crystal; symmetry; system; theory; remark; result; experiment
CaCu5-type lanthanum pentanickel; -; -; LAK; -; V/N 15.0 Å3/atom; volume 14.42 Å³/atom (diffraction)
KF; Fm-3m; on the r2SCAN structure; r²SCAN's gap plus its shift to 300 K, by r²SCAN's harmonic phonons, and in part a learned potential's expansion of a structure that it relaxed and DFT didn't; -; calculated band-gap energy 5.69 eV; band gap 10.9 eV
scheelite zirconium germanate; -; -; HSE06+D3; -; "elastic tensor component C33 351 GPa; elastic tensor component C44 85.8 GPa; elastic tensor component C66 109 GPa"; -
1T-zirconium diselenide; P-3m1; -; PET-OMAD, harmonic, on a structure that the potential relaxed and DFT didn't; without LO-TO splitting; ω_max(Γ) 252 cm^-1; -
Heusler AlTiNi2; -; -; HSE06+D3; -; formation energy from the elements -0.68 eV per atom; -
fcc palladium; -; -; revTPSS; -; spin magnetic moment of Pd 0.33 Bohr magnetons; -
tetragonal diplatinum silicide; -; -; rev-vdW-DF2; -; V/N 15.6 Å3/atom; volume 15.49 Å³/atom (diffraction)
SbSeI; Pnma; -; revPBE+D3; the highest polar mode's; zone-center TO phonon frequency 206 cm^-1; -
1T-titanium disulfide; P-3m1; -; RPBE; it relaxed far from the starting structure; formation energy from the elements -1.25 eV per atom; formation enthalpy -407 kJ/mol (powder, thermochemical tables of Kubaschewski et al.)
indium vanadate-III; -; -; r²SCAN; -; atomization energy per atom 5.35 eV per atom; -
Sn2ZnNa2S6; Fdd2; -; r²SCAN0; -; "lattice parameter a 12.994 Å; b 23.665 Å; c-axis lattice parameter 7.318 Å"; a = 12.951, b = 23.58, c = 7.285 Å (293 K, diffraction, on the paper's own axes)
InBa2SbSe5; Cmc21; -; r²SCAN; -; formation energy from the elements -1.39 eV per atom; -